Computed values

When a substitutional mercury impurity at the indium site (Hg_In) (site 1 of 3) in In₆GaAs₇ (I4̄m2, no. 119) (site fraction 1/12) is calculated with r2SCAN, the lattice constant a is 4.255 Å, the lattice constant c is 42.69 Å, the mean distance from the doped site to its 4 nearest neighbours is 2.637 Å and the change in volume per atom is -0.137 %.
When Sr₄As₂Te (Fd3̄m, no. 227) is calculated with WC, the formation energy is -1.23 eV/atom.
We ran HSE06 on a neutral sodium vacancy (V_Na) in RbNa₂Cu₃P₂ (R3̄m, no. 166) (32-atom simulation cell) and found that its computed widest gap near the Fermi level is 1.334 eV and its computed gap between filled and empty levels is 0.000 eV.
We ran N12-SX on FrCdP (P4/nmm) and found that its computed smallest direct gap is 0.858 eV.
We ran r²SCAN+SOC on a substitutional cadmium impurity at the gold site (Cd_Au) in TiAu₄ (C2/m, no. 12) (site fraction 1/24) (remark: doubtful: it includes the strain energy of another functional's geometry) and found that its substitution energy is 0.45 eV.
We ran HSE06 on Si substituting for P in In4N2PAs (P3m1) (1 in 4) and found that its density of states within about 0.4 eV of the Fermi level is 0.114 states/eV per atom.
When a neutral lead interstitial (Pbᵢ) in PbPoMnO₆ (P312, no. 149) (27-atom simulation cell) is calculated with r2SCAN, the largest shift of a host atom is 0.402 Å.
We ran PBEsol+D3(BJ) on CuBSSe (I2₁2₁2₁, no. 24) (remark: doubtful: it includes the strain energy of another functional's geometry) and found that its formation energy is -0.28 eV/atom.
We ran AM05 on a neutral tin-on-cadmium antisite defect (Sn_Cd) in K₂CdSn (Cmcm, no. 63) (32-atom cell, chemical potentials of the pure elements) (remark: doubtful: it includes the strain energy of another functional's geometry) and found that its formation energy is 0.42 eV.
When a neutral magnesium interstitial (Mgᵢ) in Mg₆GaO₈ (Fm3̄m, no. 225) (30-atom cell, chemical potentials of the pure elements) is calculated with r²SCAN-L (remark: doubtful: it includes the strain energy of another functional's geometry), the formation energy is -7.99 eV.
When a neutral fluorine interstitial (Fᵢ) in Rb₂OsF₆ (P3̄m1, no. 164) (27-atom simulation cell) is calculated with r2SCAN (remark: doubtful: the cells may differ in a second way, such as a distortion that only some of them made, so their differences needn't come from the stated change), the density of states within about 0.4 eV of the Fermi level is 0.161 states/eV per atom.
When Ba substituting for La in Mg10LaPd2 (Fmmm) (1 in 4) is calculated with PBEsol, the substitution energy is 0.28 eV.
When Ge substituting for Ga (4-fold site) in Ga2Se3 (C2/m) (1 in 12) is calculated with r²SCAN+D3(BJ), the lattice constant a is 13.54 Å, the lattice constant b is 3.683 Å, the lattice constant c is 10.14 Å, the mean distance from the doped site to its 4 nearest neighbours is 2.553 Å and the change in volume per atom is -0.077 %.
We ran r²SCAN+rVV10 on a neutral S vacancy in MnS2O6F2 (P-3) (33-atom cell) (remark: doubtful) and found that its mean outward shift of the defect site's first shell of neighbours is 0.056 Å and its largest shift of a host atom is 1.547 Å.
When CdZnSe₂ (Pmn2₁, no. 31) is calculated with optPBE-vdW, the computed smallest direct gap is 0.612 eV. Measurements on CdZnSe2 (alloy, F-43m) find a band gap of 2.1 eV (experimental value quoted from Adachi's 2009 compilation).
We ran LDA on the (010) surface of baddeleyite-type TiO2 (P21/c) (4.9 Å film) (remark: doubtful: it includes the strain energy of another functional's geometry) and found that its surface energy is 2.11 J/m2. Experiment gives TiO2 (rutile, P42/mnm) a mean surface energy of 2.2 J/m² (surface enthalpy).
When a BeZnTe₂(010) slab (Cm, no. 8) (thickness t = 4.1 Å) is calculated with PBEsol, the electron affinity is 2.98 eV.
We ran PBEsol on the neutral boron interstitial (Bᵢ) in Hf₂MoRu (P4/mmm, no. 123) (32-atom cell, chemical potentials of the pure elements) and found that its formation energy is 0.27 eV.
We ran PBEsol on FeNi₅ (P4/mmm, no. 123) and found that its density of states within about 0.2 eV of the Fermi level is 1.283 states/eV per atom, its spin polarisation near the Fermi level is -70.68 % and its largest spin moment on one atom is 2.557 μB.
We ran PBEsol on a Hf₅C₄N(110) slab (I4/m, no. 87) (thickness t = 10.3 Å) and found that its surface energy is 3.04 J/m2.
We ran PBEsol on a substitutional zinc impurity at the aluminum site (Zn_Al) (site 6 of 6) in Al₆N₂P₃As (Cm, no. 8) (site fraction 1/18) and found that its substitution energy is 1.25 eV.
When a neutral S vacancy in SnPt2SSe5 (P3m1) (36-atom cell) is calculated with HSE06+D3(BJ), the computed gap between filled and empty levels is 0.000 eV.
We ran r2SCAN on a neutral titanium vacancy (V_Ti) (next to 3 Cu and 5 Ru) in Ti₂Ta₂Ru₃Cu (R3m, no. 160) (32-atom cell, chemical potentials of the pure elements) (remark: doubtful) and found that its formation energy is 2.18 eV.
We ran HSE06 on a neutral scandium interstitial (Scᵢ) in Sc₆PtBi₂ (P31m, no. 157) (27-atom simulation cell) and found that its density of states within about 0.4 eV of the Fermi level is 0.629 states/eV per atom.
We ran HSE06 on a HgGaSbTe(112̄0) slab (R3m, no. 160) (thickness t = 8.9 Å) and found that its computed band gap is 1.38 eV.
We ran HSE06 on a substitutional gallium impurity at the mercury site (Ga_Hg) in Cu₂HgGeS₃Se (Cm, no. 8) (site fraction 1/4) and found that its computed widest gap near the Fermi level is 0.690 eV and its computed gap between filled and empty levels is 0.000 eV.
When a neutral tellurium vacancy (V_Te) (next to 2 Hf and 1 Ta) in Hf₂TaSe₃Te₃ (Cm, no. 8) (27-atom simulation cell) is calculated with rVV10, the density of states within about 0.4 eV of the Fermi level is 0.504 states/eV per atom.
We ran r2SCAN on a (001) surface slab of YFe₄Sn₆ (approximately 9 Å thick, indexed in the unit cell of the ordered structure) (remark: doubtful) and found that its work function is 4.67 eV.
We ran PBEsol on a substitutional lead impurity at the aluminum site (Pb_Al) in sodalite-type C4A3 (site fraction 1/12) and found that its net spin moment of the cell is 1 μB and its largest spin moment on one atom is 0.150 μB.
We ran PBEsol on a substitutional ruthenium impurity at the iridium site (Ru_Ir) (site 2 of 2) in V₃MnIr₄ (Cmmm, no. 65) (site fraction 1/16) and found that its substitution energy is 0.57 eV.
We ran optPBE-vdW on an atomically thin sheet of SnSbTe₃ (P2₁/m, no. 11) (1L) and found that its computed band gap is 0.00 eV.
When a ditantalum silicide(100) slab (Pnma, no. 62) (thickness t = 13.4 Å) is calculated with LDA (remark: doubtful: it includes the strain energy of another functional's geometry), the surface energy is 3.50 J/m2.